At the HSE06 level, substitutional Cl on the P site (ClP) in chalcopyrite-type zinc silicon phosphide (1 of 16 replaced) shows a theoretical largest energy gap near the Fermi level of 0.933 eV and a theoretical energy gap between occupied and unoccupied states of 0.896 eV. In the lab, undoped ZnSiP2 (I-42d) shows a band gap of 2.07 eV (experimental pseudodirect gap quoted from Landolt-Börnstein).
At the DSH level, zirconium triselenide (space group P2₁/m, No. 11) shows a theoretical largest energy gap near the Fermi level of 1.252 eV and a theoretical energy gap between occupied and unoccupied states of 1.252 eV. In the lab, it shows an optical gap of 1.25 eV (ZrSe3 type).